DFT results

Formula	Space group	System	Functional	Remark	Result	observed
Hf6Co23	Fm-3m	(110) surface	RPBE	-	RPBE-calculated nitrogen adsorption energy ΔE_N* -2.30 eV	-
Sr2CaP2	Pnma	-	r2SCAN	-	V/N 29 Å³/atom	-
(210)-oriented half-Heusler SnRhTi surface	-	-	PBEsol	-	E_vac − E_F 4.4 eV	-
ZnIr3	R-3m	-	r2SCAN	-	density 18.99 g/cc; E_compound − E_competing phases 54 meV atom⁻¹; atomization energy per atom 5.78 eV/atom; DOS at E_F 0.87 per eV per atom	-
MAX-phase AlTi2N	-	neutral nitrogen vacancy, under nitrogen-rich conditions	r2SCAN	-	ΔE_f 5.1 eV	-
Cd3Te2S	P3m1	rhodium-for-cadmium substitution	r2SCAN+rVV10, against HSE06's band edges	-	donor ionisation energy (E_C − E_D) 0.56 eV; deepest defect level measured from the nearest band edge 0.44 eV	-
Pd5Sr	P6/mmm	-	r2SCAN	-	magnetization M 0.0 μB/atom	-
SnAlCuSe4	I-4	-	r2SCAN	-	E_form -0.6 eV/atom	-
Bi2Tl3K3	Cmcm	-	r2SCAN+rVV10	-	shear modulus 7 GPa; modulus of elasticity in tension 19 GPa	-
(010)-oriented Ta11RhN12 surface	C2	-	r2SCAN	-	E_surf 2.3 J m⁻²	-
Ti8N5	P-4m2	-	r2SCAN	-	V/N 12 Å³/atom	-
Ag2KSbS4	I-42m	-	G0W0 with spin-orbit coupling	-	theoretical band-gap energy 1.4 eV	-
wurtz-stannite CdLi2GeO4	-	-	HSE06	-	theoretical band-gap energy 4.2 eV	-
TbSrF5	C2/c	-	r2SCAN	-	V/N 14 Å³/atom	-
MgMn2SnO6	R3	-	r2SCAN+U+rVV10	-	highest magnetic moment on any atom 4.03 μB; saturation magnetisation μ_0M_s 0.87 T; ferromagnetic stabilization energy relative to the lowest competing magnetic order 24 meV per magnetic atom	-
Mn3Ge	Cmcm	-	r2SCAN	-	incompressibility 74 GPa	Mn3Ge (hexagonal, P63/mmc): bulk modulus 66 GPa (resonant ultrasound spectroscopy)
(103)-oriented Zn2AgBO4 surface	I-42m	-	r2SCAN	-	E_surf 0.9 J m⁻²	-
BaSnB2O6	R-3	-	G0W0 from r2SCAN (with r2SCAN's spin-orbit coupling added)	-	theoretical G0W0+SOC direct band gap 7.11 eV; theoretical G₀W₀+SOC gap difference E_g(direct) − E_g(fundamental) 0.31 eV	-
SrBe3O4	P-62c	-	r2SCAN	-	r2SCAN electronic dielectric constant 2.98	-
CdLiGe	P2_1/c	-	r2SCAN	-	E_form -0.2 eV/atom	-
E-phase NiTiSi	-	-	r2SCAN	-	mean formation energy of a set of vacancies 2.48 eV	-
Ni8Pd3As4	Fm-3m	(311) surface, no spin	r2SCAN	-	E_surf 1.6 J m⁻²	-
Cd2SiAs4	Pnma	(101) surface	r2SCAN	-	E_surf 0.5 J m⁻²	-
FeAsTe	P2_1/c	-	r2SCAN	-	density 7.98 g/cc; E_compound − E_competing phases -4 meV atom⁻¹; atomization energy per atom 3.38 eV/atom	density 7.98 g/cm³ (arsenopyrite type, 298 K, X-ray density)
LiSc4Pt3	I4/mmm	(112) surface	r2SCAN	-	E_surf 1.4 J m⁻²	-
Zr6CO2	P-31m	-	r2SCAN+rVV10	-	shear modulus 69 GPa; modulus of elasticity in tension 183 GPa	-
Zn2GeSe4	I-42m	-	r2SCAN	-	density 5.02 g/cc; E_compound − E_competing phases 10 meV atom⁻¹; atomization energy per atom 3.03 eV/atom	-
orthorhombic lanthanum scandate	Pnma	-	r2SCAN, Reuss's bound at 300 K	-	bulk modulus (Reuss bound) at 300 K calculated with r²SCAN 160.7 GPa	-
TlBiO3	R3c	-	rev-vdW-DF2	-	density 9.75 g/cc; E_compound − E_competing phases 18 meV atom⁻¹	-
Fe4La2SrBa5O15	Cc	neutral oxygen vacancy	r2SCAN+U	-	change in total supercell magnetisation on introducing a vacancy 0.00 μB	-
Zr6PrSb7O24	P1	-	r2SCAN	-	shear modulus 44 GPa; modulus of elasticity in tension 111 GPa	-
Er2GeS	R-3m	neutral S vacancy	r2SCAN	4f moments left out	change in total supercell magnetisation on introducing a vacancy 0.00 μB	-